{"formula": "KCrS2", "sg": "#160", "xc": "optB88-vdW+U", "maximum atom-resolved spin moment [μB]": 3.146, "expt.": "KCrS2 (R-3m): ordered moment 3.04 μB (for Cr, powder neutron diffraction)"}
{"formula": "RbSmC2O6", "sg": "#15", "xc": "HISS", "maximum atom-resolved spin moment [μB]": 4.895}
{"formula": "NiGaF6", "sg": "#148", "case": "(10-10) face, 5.6 Å thick film", "xc": "DFT-PBEsol", "maximum atom-resolved spin moment [μB]": 1.938}
{"formula": "Zn2MnNbO6", "sg": "P1", "xc": "r²SCANh", "maximum atom-resolved spin moment [μB]": 3.458}
{"formula": "BaLaVO4", "sg": "#63", "xc": "HSEsol", "maximum atom-resolved spin moment [μB]": 1.577}
{"formula": "Fe4Pd2Pt3", "sg": "#42", "xc": "r²SCAN+rVV10", "remark": "doubtful: the cells may differ in a second way, such as a distortion that only some of them made, so their differences needn't come from the stated change", "maximum atom-resolved spin moment [μB]": 3.296}
{"formula": "GeCu2O4", "sg": "#15", "xc": "PBEsol+U", "maximum atom-resolved spin moment [μB]": 0.692, "expt.": "GeCu2O4 (I41/amd): ordered moment 0.89 μB (for Cu, 2 K, neutron powder diffraction)"}
{"formula": "IrIn2BiO8", "sg": "#65", "case": "(010) face, 3.5 Å thick film", "xc": "r²SCAN+rVV10", "remark": "not the ground state", "maximum atom-resolved spin moment [μB]": 0.825}
{"formula": "Cs4CrTe4", "sg": "#121", "case": "(110) face, 5.3 Å thick film", "xc": "DFT-PBEsol", "maximum atom-resolved spin moment [μB]": 2.269}
{"formula": "NaNiO2", "sg": "#14", "xc": "HSEsol", "maximum atom-resolved spin moment [μB]": 0.875, "expt.": "NaNiO2 (monoclinic Jahn-Teller distorted layered structure, C2/m): ordered moment 1 μB (powder, for Ni, neutron diffraction)"}
{"formula": "Ruddlesden–Popper K2NiF4", "case": "(001) face, 19.4 Å thick film", "xc": "sX-LDA", "remark": "not the ground state", "maximum atom-resolved spin moment [μB]": 1.859}
{"formula": "Gd2Ge2O7", "sg": "C2/m", "case": "(110) surface, 16.6 Å film", "xc": "HSEsol", "maximum atom-resolved spin moment [μB]": 6.927}
{"formula": "Rb2MnCl4", "sg": "#139", "xc": "r²SCAN+rVV10", "maximum atom-resolved spin moment [μB]": 4.530, "expt.": "ordered moment 4.4 μB (tetragonal, for Mn, 4.2 K)"}
{"formula": "Li2CrO2F", "sg": "P-3m1", "xc": "rev-vdW-DF2", "remark": "not the ground state", "maximum atom-resolved spin moment [μB]": 2.832}
{"formula": "ZrTi2Sn2Se10", "case": "neutral titanium vacancy in a sheet, supercell of 30 atoms", "xc": "DFT-r2SCAN", "maximum atom-resolved spin moment [μB]": 0.287}
{"formula": "NaMn3O6", "sg": "#12", "xc": "SOGGA", "maximum atom-resolved spin moment [μB]": 2.521}
{"formula": "GdZnPO", "sg": "#166", "case": "(11-20) face, 9.7 Å thick film", "xc": "DFT-HSE06", "maximum atom-resolved spin moment [μB]": 6.853}
{"formula": "AmI2", "sg": "#14", "case": "(001) face, 11.4 Å thick film", "xc": "DFT-PBEsol", "maximum atom-resolved spin moment [μB]": 6.631}
{"formula": "V2Pt2S3Se5", "sg": "#8", "xc": "DFT (LDA)", "remark": "doubtful: the moment doesn't fit the electron count, so bands are partly filled on this k-mesh", "maximum atom-resolved spin moment [μB]": 0.927}
{"formula": "monoclinic InTaO4", "case": "molybdenum-on-tantalum substitution, substituted fraction x = 1/4", "xc": "DFT-HSE06", "remark": "doubtful", "maximum atom-resolved spin moment [μB]": 0.575}
{"formula": "CsRb2IrO4", "sg": "I-4m2", "xc": "r²SCAN+rVV10", "maximum atom-resolved spin moment [μB]": 0.781}
{"formula": "Ba2ScTiO6", "sg": "#225", "xc": "HSE12", "maximum atom-resolved spin moment [μB]": 0.263}
{"formula": "LaFe", "sg": "R-3m", "case": "(11-20) surface, 3.9 Å film", "xc": "HSEsol", "remark": "doubtful: the result may owe much to the strain of another method's geometry", "maximum atom-resolved spin moment [μB]": 2.490}
{"formula": "CaTi2O4-type MgCr2O4", "xc": "WC", "remark": "not the ground state", "maximum atom-resolved spin moment [μB]": 2.761, "expt.": "MgCr2O4 (I41/amd): ordered moment 1.94 μB (for Cr, neutron diffraction)"}